Simulation summary

Task: estimate the PET-OMat-S (machine-learned potential) result for cooperite (PtS) (pressurized to 3 GPa).
Answer: volume 19 Å^3/atom
In experiments on PtS (P42/mmc) at ambient pressure, the volume is 18.36 Å³/atom (diffraction).

Q: What does PET-OMat-S (machine-learned potential) give for Ga3P2As (P-4m2)?
A: The volume is 22 Å^3/atom.

Q: What does r2SCAN+D3(BJ)-ATM give for Ga2ZnO4 (Cmcm)?
A: The average electron effective mass is 0.23 m0.

Q: What does r2SCAN meta-GGA give for PbSn2SSeTe (I4mm)?
A: The length of lattice vector a is 4.339 Å, the cell length c is 18.69 Å, the mass per unit volume is 6.449 g/cm³ and the average distance from each atom to its closest neighbor is 2.852 Å.

Task: estimate the DFT (PBEsol) result for InAl3P2Sb2 (Cm).
Answer: ΔEf -0.2 eV per atom

Q: What does r2SCAN+D3(BJ) give for MgTl2Se4 (R-3m) (on the lattice of MgIn2Se4)?
A: The theoretical energy band gap is 0.3 eV.

Q: What does r2SCAN meta-GGA give for Mg2GeZnO4 (Pmm2)?
A: The lowest optical-branch frequency at the BZ center (negative for an imaginary mode) is -262.4 cm⁻¹, the one-third of the trace of the high-frequency dielectric tensor is 4.908 and the static refractive index n(0) averaged over directions is 2.215.

Q: What does mBEEF give for Cd4BeTe5 (I-4)?
A: The average electron effective mass is 0.12 m0.

Q: What does HSE06 hybrid DFT give for ThRb2Cl4IBr (Cm) (lattice fixed to that of Cs2ThCl4IBr)?
A: The theoretical minimum vertical band gap is 5.466 eV.

Q: What does r2SCAN meta-GGA give for ZnAgPt2 (Pmm2)?
A: The ΔEf is -0.2 eV per atom.

Q: What does evGW@r2SCAN give for Y2MgGeO6 (R-3)?
A: The theoretical minimum vertical band gap is 7.856 eV.

Task: estimate the HSE06 hybrid DFT result for NaCN (Cc).
Answer: theoretical energy band gap 6.8 eV

Q: What does HISS give for Ta4SiCN2 (Pmm2)?
A: The average DOS within approximately ±0.2 eV of the Fermi level is 0.230 states/eV per atom.

Task: estimate the DFT (PBEsol) result for NbBiPb2O6 (P4/mmm).
Answer: volume 15 Å^3/atom

Task: estimate the HSE06+D3(BJ) result for Pt2S3Te (P3m1) (remark: doubtful: it relaxed to a cell whose proportions differ from the given one's by over 8%).
Answer: volume 18 Å^3/atom

Q: What does HSE06 hybrid DFT give for hexagonal Be3N2 (+2.4% (0001) biaxial strain, out-of-plane dimension fixed)?
A: The theoretical energy band gap is 4.7 eV.
When Be3N2 (Ia-3) is measured, the band gap is 3.8 eV (film, ellipsometry).

Task: estimate the rev-vdW-DF2 result for In3Ni3Rh3ScY2 (Imm2) (+0.5% biaxial strain parallel to (010)).
Answer: average DOS within approximately ±0.4 eV of the Fermi level 0.667 states/eV per atom

Task: estimate the DFT (PBEsol) result for GaCuNi2 (P4/mmm) (under +2.25% shear between [110] and [001]).
Answer: lowest optical-branch frequency at the BZ center (negative for an imaginary mode) 159.8 cm⁻¹

Task: estimate the DFT (PBEsol) result for SnCaAg2S4 (I-42m) (remark: without LO-TO splitting).
Answer: highest Γ-point phonon frequency 343 cm⁻¹

Task: estimate the PBE0 result for H2HgF4 (C2/m).
Answer: theoretical energy band gap 5.2 eV

Task: estimate the r2SCAN meta-GGA result for W3TaCN3 (Pmm2).
Answer: bulk resistivity at room temperature 29 μΩ cm

Task: estimate the rev-vdW-DF2 result for SnAg2Se3 (Imm2).
Answer: bulk modulus K 44 GPa

Q: What does HSE06 hybrid DFT give for CuAlSiSe4 (I-4)?
A: The mass per unit volume is 4.492 g/cm³, the average distance from each atom to its closest neighbor is 2.332 Å, the length of lattice vector a is 5.512 Å, the cell length c is 10.58 Å and the mean distance between the copper site and the 4 closest atoms is 2.464 Å.
In experiments on CuAlSiSe4 (tetragonal), the density is 4.23 g/cm³.

Q: What does DFT-LDA give for Al3InPSb3 (R3m) ([11-20] axis strained uniaxially by -1%)?
A: The theoretical minimum vertical band gap is 0.294 eV.

Task: estimate the HISS result for Al6WMoTi4 (C2/m).
Answer: theoretical energy band gap 0.0 eV

Task: estimate the r2SCAN meta-GGA result for corundum V2O3 (R-3c) (-1% biaxial strain parallel to (10-10)) (remark: doubtful).
Answer: elastic strain energy -0.148 meV/atom and half-trace of the in-plane stress tensor (compression negative) -0.926 GPa

Q: What does rev-vdW-DF2 give for GaCa3N (Pm-3m)?
A: The volume is 23 Å^3/atom.

Q: What does r2SCAN meta-GGA give for SnPb2Se2Te (P-3m1) (+1.5% biaxial strain parallel to (10-10))?
A: The lowest optical-branch frequency at the BZ center (negative for an imaginary mode) is -52.43 cm⁻¹.

Task: estimate the DFT (PBEsol) result for InCa2NaCl6 (R3).
Answer: volume 28 Å^3/atom

Q: What does DFT-LDA give for LiNbO3-type TiMgO3?
A: The hole conductivity effective mass (directional harmonic mean) is 1.838 m0.

Task: estimate the DFT-LDA result for AlNiAs (F-43m) (lattice fixed to that of NiAlP) (remark: without LO-TO splitting).
Answer: highest Γ-point phonon frequency 337 cm⁻¹

Q: What does HSE06 hybrid DFT give for VZrCSi (P-3m1) (lattice fixed to that of TiVCSi)?
A: The average DOS within approximately ±0.2 eV of the Fermi level is 0.298 states/eV per atom.